DFT results

Crystal  Space group  System  Functional  Remark  Result  experimental value
Ti3Cr3C4  P3m1  -  r2SCAN  -  electronic DOS in a window of about ±0.2 eV centered on the Fermi energy 0.419 states/eV per atom; spin polarization near the Fermi level 39.30 %; max. atomic spin moment ms 2.646 μ_B  -
MnP-type NiSi  -  -  MS1  -  electronic DOS in a window of about ±0.2 eV centered on the Fermi energy 0.265 states/eV per atom  -
Ir2NiCu2Al5  Cm  -  HSE06  -  electronic DOS in a window of about ±0.2 eV centered on the Fermi energy 0.318 states/eV per atom  -
Co3Ni3Cu  Cm, monoclinic  -  HSE06  -  electronic DOS in a window of about ±0.2 eV centered on the Fermi energy 0.211 states/eV per atom; spin polarization near the Fermi level -0.10 %; max. atomic spin moment ms 2.153 μ_B  -
MgZnPb  P6_3/mmc, hexagonal  -  r2SCAN  -  electronic DOS in a window of about ±0.2 eV centered on the Fermi energy 0.363 states/eV per atom  -
Mn2CrSe6  C2/m, monoclinic  -  mBEEF  -  electronic DOS in a window of about ±0.2 eV centered on the Fermi energy 0.248 states/eV per atom; spin polarization near the Fermi level 56.43 %; max. atomic spin moment ms 3.368 μ_B  -
C2CuN2Se2  C2/m, monoclinic  -  optB88-vdW  -  electronic DOS in a window of about ±0.2 eV centered on the Fermi energy 0.385 states/eV per atom; max. atomic spin moment ms 0.000 μ_B  -
YReNi4  F-43m, cubic  cell parameters taken from YMnNi4  r2SCAN+rVV10  -  electronic DOS in a window of about ±0.2 eV centered on the Fermi energy 0.786 states/eV per atom; spin polarization near the Fermi level -67.41 %; max. atomic spin moment ms 1.970 μ_B  -
Cu6AlGe  P4/mmm, tetragonal  cell parameters taken from Cu6InGe  HISS  -  electronic DOS in a window of about ±0.2 eV centered on the Fermi energy 0.197 states/eV per atom  -
UAsS  P4/nmm, tetragonal  -  HSE06  -  electronic DOS in a window of about ±0.2 eV centered on the Fermi energy 0.350 states/eV per atom; spin polarization near the Fermi level 58.26 %; max. atomic spin moment ms 2.461 μ_B  ordered moment = 1.24 μB (for U, 4 K, neutron powder diffraction)
Ti5Ga3  Cmmm, orthorhombic  -  r2SCAN+SOC  -  electronic DOS in a window of about ±0.2 eV centered on the Fermi energy 0.851 states/eV per atom  -
SmHfSi  I4/mmm  -  WC  -  electronic DOS in a window of about ±0.2 eV centered on the Fermi energy 3.288 states/eV per atom; spin polarization near the Fermi level 79.05 %; max. atomic spin moment ms 5.647 μ_B  -
Ba2SrRhSe6  Fm-3m, cubic  -  BLYP  -  electronic DOS in a window of about ±0.2 eV centered on the Fermi energy 1.453 states/eV per atom; max. atomic spin moment ms 0.000 μ_B  -
Y3CoZn2  P4/mmm  at 1 GPa  PBEsol+SOC  doubtful: the average over energy may be far from the value at the Fermi level itself, and can even change the other way  electronic DOS in a window of about ±0.2 eV centered on the Fermi energy 0.780 states/eV per atom  -
CaAu4In2  I4/mmm, tetragonal  (100) plane strained biaxially by -3%  TASK  -  electronic DOS in a window of about ±0.2 eV centered on the Fermi energy 0.251 states/eV per atom  -
Ca2NiN2  C2/m  -  PBEsol  -  electronic DOS in a window of about ±0.2 eV centered on the Fermi energy 0.402 states/eV per atom; polycrystalline shear modulus in the Voigt-Reuss-Hill approximation 39.83 GPa; Young's modulus (Voigt–Reuss–Hill average) 102.7 GPa; νH 0.289; isotropic aggregate VP 5.963 km/s; polycrystalline shear wave velocity 3.248 km/s  -